Compound  Symmetry  Theory  Remark  Static dielectric constant  measured
rocksalt LiCl  Fm-3m, cubic  hybrid DFT (HSE06)  -  14  static permittivity = 11.86 (290 K)
CaV2O6  C2/m  PBE0  it relaxed far from the starting structure  10  static permittivity = 10.2 (monoclinic, ceramic, microwave frequency, 95.5% dense)
rhombohedral KIO3  R3m  revPBE  it relaxed far from the starting structure  9  KIO3 (P1): static permittivity = 16.85 (298 K, at 2 MHz)
Al2 Be1 O4  Pnma, orthorhombic  r²SCAN+D4  -  9  static permittivity = 8.93 (chrysoberyl)
HgSb4S8  C2/c  revPBE+D3  -  70  static permittivity = 105 (livingstonite, along c, 295 K, at 10 GHz)
chalcopyrite CdSnP2  -  PBE+D3  -  15  static permittivity = 11.8 (chalcopyrite, 300 K, unpolarized, infrared)
Al1 O3 Pr1  R-3c, rhombohedral  DFT (r2SCAN)  -  24  static permittivity = 25
cubic Sc2O3  -  DFT-PBE  -  18  static permittivity = 14 (bixbyite)
BaMgF4  Cmc21  r²SCAN+rVV10  -  10  BaMgF4 (Cmc21): static permittivity = 10 (film)
zincblende ZnS  F-43m, cubic  r²SCAN+rVV10  -  8  static permittivity = 8.3 (sphalerite, at 10^12 Hz)
antifluorite Mg2Ge  Fm-3m  DFT (r2SCAN)  -  20  static permittivity = 21.7
alpha-SnS  Pnma  PBE+D3  -  42  static permittivity = 32 (orthorhombic, distorted NaCl)
Ge1 O3 Sr1  Pm-3m, cubic  PBE0  -  21  static permittivity = 100 (perovskite, approximate, powdered compact, capacitance at 100 kHz, decompressed high-pressure phase, far-IR reflectivity and capacitance)
monazite LaPO4  -  DFT (LDA)  -  12  static permittivity = 10.4 (polycrystal, microwave resonance)
villiaumite (NaF)  -  revPBE+D3  -  5  static permittivity = 5.05
orthorhombic perovskite BaZrS3  -  RPBE  -  144  static permittivity = 80 (distorted perovskite (GdFeO3 type), single crystal, impedance spectroscopy)
CsCl-type TlBr  Pm-3m  r²SCAN+D4  -  54  static permittivity = 29.8 (table mostly at 300 K)
tetragonal rutile SnO2  -  DFT (r2SCAN)  -  11  static permittivity = 9 (ceramic)
BeAlSiO4(OH)  P21/c  HSE06+D3  -  6  static permittivity = 6.64 (a mean over directions, by parallel-plate capacitance, on a single crystal)
perovskite RbCoF3  -  DFT-PBE  -  8  static permittivity = 6.14 (capacitance at 100 kHz)
Ba1 O5 Si2  Pnma, orthorhombic  revPBE  -  10  static permittivity = 6.7 (polycrystal, 92% dense, Hakki-Coleman resonator)
rock-salt SrSe  Fm-3m  PBE+D3  -  11  static permittivity = 8.5
Ba1 Cu1 O5 Y2  Pnma, orthorhombic  BLYP  -  25  static permittivity = 8.3 (ceramic, microwave frequency, CIP sample)
Na3AlF6  P21/c  BLYP  -  8  static permittivity = 8.13 (cryolite)